{"formula": "W₂Si", "sg": "Fddd", "xc": "r²SCAN-L", "atomic volume [Å3/atom]": 14.5}
{"formula": "Rb3InBi2", "sg": "Ibam", "xc": "r²SCAN+rVV10", "atomic volume [Å3/atom]": 44.7}
{"formula": "Sc15In16TiS48", "sg": "P1", "xc": "HSE06+D3", "atomic volume [Å3/atom]": 22.2}
{"formula": "L12 LaPb₃", "xc": "r²SCAN", "atomic volume [Å3/atom]": 30.3, "experiment": "volume 30.16 Å³/atom (diffraction)"}
{"formula": "Sr₂₄Sb₇(BO₃)₈P", "sg": "P-3m1", "xc": "r²SCAN", "atomic volume [Å3/atom]": 20.9}
{"formula": "Ge2As2Te5", "sg": "P-3m1", "xc": "HSE06+D3", "atomic volume [Å3/atom]": 25.4}
{"formula": "1T-MoS₂", "xc": "optB86b-vdW", "atomic volume [Å3/atom]": 17.6, "experiment": "MoS2 (R3m): volume 17.73 Å³/atom (diffraction)"}
{"formula": "Bi₂MgSnO₆", "sg": "R3", "xc": "HSE06", "atomic volume [Å3/atom]": 13.5}
{"formula": "Hg₈Zn₃MnTe₁₂", "sg": "P1", "xc": "r²SCAN+rVV10", "atomic volume [Å3/atom]": 32.6}
{"formula": "HgCd₂Se₃", "sg": "Cc", "xc": "r²SCAN+rVV10", "atomic volume [Å3/atom]": 28.6}
{"formula": "NbTe₃", "sg": "Cmcm", "xc": "r²SCAN+D4", "atomic volume [Å3/atom]": 27.1}
{"formula": "Ti₂ReIn", "sg": "Fm-3m", "xc": "r²SCAN", "atomic volume [Å3/atom]": 16.6}
{"formula": "Cd(C4H3O2N2)Cl·H2O", "sg": "P21/c", "xc": "r²SCAN+rVV10", "atomic volume [Å3/atom]": 11.0, "experiment": "volume 11.52 Å³/atom (293 K, diffraction)"}
{"formula": "YTe₃", "sg": "Cmcm", "xc": "vdW-DF3-opt2", "atomic volume [Å3/atom]": 29.8}
{"formula": "cubic perovskite CsCaF₃", "sg": "Pm-3m", "xc": "r²SCAN", "atomic volume [Å3/atom]": 18.4}
{"formula": "Ag8Zn4Sc3NbF28", "sg": "P1", "xc": "r²SCAN", "atomic volume [Å3/atom]": 13.8}
{"formula": "Ag₂MgSiS₄", "sg": "Pc", "xc": "HSE06+D3", "atomic volume [Å3/atom]": 20.9}
{"formula": "Ca4N2S", "sg": "I41/amd", "xc": "r²SCAN+rVV10", "atomic volume [Å3/atom]": 20.3}
{"formula": "Mg₂Sn₃O₈", "sg": "P6₃mc", "xc": "HSE06", "atomic volume [Å3/atom]": 12.1}
{"formula": "KSrP", "sg": "Pnma", "xc": "r²SCAN", "atomic volume [Å3/atom]": 31.9}
{"formula": "SrNi4P3", "sg": "P4/mmm", "xc": "r²SCAN", "atomic volume [Å3/atom]": 15.0}
{"formula": "tetragonal Ta", "sg": "P4₂/mnm", "xc": "r²SCAN", "atomic volume [Å3/atom]": 18.4, "experiment": "Ta (P-421m): volume 18.41 Å³/atom (diffraction)"}
{"formula": "CaSn₂I₆", "sg": "R-3m", "xc": "rev-vdW-DF2", "atomic volume [Å3/atom]": 40.7}
{"formula": "V3Sb4", "sg": "C2/m", "xc": "r²SCAN+rVV10", "atomic volume [Å3/atom]": 21.0}